Simulation summary

## orthorhombic ScSn<sub>2</sub>BiO<sub>6</sub> in Imm2
PBE results
mean atomic volume: 15.5 A^3/atom

## B2 MgAu in Pm-3m
PET-OMat-S (machine-learned potential) results
mean atomic volume: 18.0 A^3/atom
lab value: volume = 17.31 Å³/atom (diffraction)